Computed values

CdHg₂Te₃ (space group P3m1, #156) by HSE => calculated band gap E_g 0.31 eV
Hf₂N₃Ru (space group I4/mmm, #139) by HSE => volume 11.1 Å^3/atom
ordered BaMgTe₁.₅Se₀.₅ (space group Pm, #6) by HSE => calculated band gap E_g 2.19 eV
FeRu₃Sc₄ (space group Im-3m, #229) by r²SCAN => calculated band gap E_g 0.00 eV
CuAu-ordered CuInS₂ by LDA (remark: without LO-TO splitting) => ω_max(Γ) 319 cm⁻¹; vs measured: CuInS2 (I-42d): highest zone-centre phonon = 328 cm⁻¹ (infrared spectroscopy)
ScGaAl2N4 (space group Pmm2), +4.5% biaxial strain in the (001) plane, other dimensions held by HSE => calculated lowest direct bandgap 3.792 eV
TaVIr2O8 (space group Immm), +0.5% biaxial strain in the (001) plane by HISS => total magnetic moment per atom 0.00 μB/atom
AgAlCaMgS₄ (space group I-4, #82) by PET-OMAD-S+D3(BJ) (machine-learned potential) => volume 22.5 Å^3/atom
Ge₃Mn₂S₂Se₃ (space group R3m, #160), under 0.5 GPa by r²SCAN => lowest optical phonon frequency at Γ (imaginary shown as negative) -73.48 cm⁻¹
MgRhCu2 (space group I4/mmm) by MACE-MPA-0 (machine-learned potential) (remark: doubtful: it relaxed to a cell whose proportions differ from the given one's by over 8%) => lowest optical phonon frequency at Γ (imaginary shown as negative) 132.6 cm⁻¹
ordered HfS₂Br₁.₅Cl₀.₅ (space group P1, #1) by PET-MAD-S 1.6+D3(BJ) (machine-learned potential) => volume 25.2 Å^3/atom
ordered Hf₀.₅Zr₀.₅O₂ (space group P-4m2, #115), superlattice with 1/1 periodicity by GLLB-SC => calculated band gap E_g 7.44 eV
C₂F₆O₃ (space group P-1, #2), under 6 GPa by HSE06+D3(BJ) => calculated band gap E_g 7.86 eV
AgNO₃ (space group R-3c, #167), shear strain of +1.5% between the [0001] and [11-20] directions by r²SCAN => calculated lowest direct bandgap 2.166 eV
GeMoO₂ (space group C2/m, #12), (010) in-plane biaxial strain of -3%, no out-of-plane cell relaxation by TPSS => calculated band gap E_g 0.00 eV
full-Heusler Fe₂SnTi by LDA => DOS within ~0.2 eV of E_F 0.235 states/eV per atom, average v_F 1.579 10⁵ m/s
Te (space group Cmmm, #65) by LDA => DOS within ~0.4 eV of E_F 0.591 states/eV per atom
AsGa₄In₂N₂Sb₃ (space group P1, #1) by r²SCAN => volume 22.6 Å^3/atom
AlAs₂B (space group P-4m2, #115), (001) in-plane biaxial strain of +1.5%, no out-of-plane cell relaxation by HSE => lowest optical phonon frequency at Γ (imaginary shown as negative) 86.02 cm⁻¹
BCNa (space group P6₃/mmc, #194), biaxially strained by -1.5% in the (0001) plane by r²SCAN => volume 9.2 Å^3/atom
Mg2Zn3O5 (space group I-4m2), -3% biaxial strain in the (001) plane by r²SCAN => strain-induced change in total energy 8.551 meV per atom, half-trace of the in-plane stress tensor (compression negative) -3.867 GPa
infinite-layer LaNiO₂ by HSEsol (remark: doubtful; without LO-TO splitting) => ω_max(Γ) 573 cm⁻¹
Rb2MgCdAs2 (space group P-4m2) by LDA => bulk elastic modulus 28 GPa
Sc2InN3 (space group Immm), +0.8% biaxial strain in the (010) plane by GGA-PBEsol => volume 11.8 Å^3/atom
GaGeSb (space group P-3m1, #164) by HSE => volume 27.1 Å^3/atom
AgAu₂In (space group P4/mmm, #123) by GGA-PBEsol (remark: without LO-TO splitting) => ω_max(Γ) 148 cm⁻¹
TiSiC2 (space group R3m) by GGA-PBEsol => m_e* 0.83 mₑ
CaGa₂Rh₃ (space group P6/mmm, #191) by HISS+SOC => lowest optical phonon frequency at Γ (imaginary shown as negative) 43.53 cm⁻¹
Ir₅Ta₃ (space group Amm2, #38) by MACE-MPA-0 (machine-learned potential) (remark: without LO-TO splitting) => ω_max(Γ) 163 cm⁻¹
GaNb₂Ti (space group P4/mmm, #123) by r²SCAN => lattice parameter a 3.888 Å, lattice parameter c 4.438 Å, volumetric mass density 7.510 g/cm³, mean distance to the closest neighbouring atom 2.749 Å
BaBr₂Ca₂I₄ (space group C2, #5) by r²SCAN => volume 42.9 Å^3/atom
GeIrLa (space group P-6m2, #187) by HISS+SOC => DOS within ~0.2 eV of E_F 0.746 states/eV per atom, average v_F 3.794 10⁵ m/s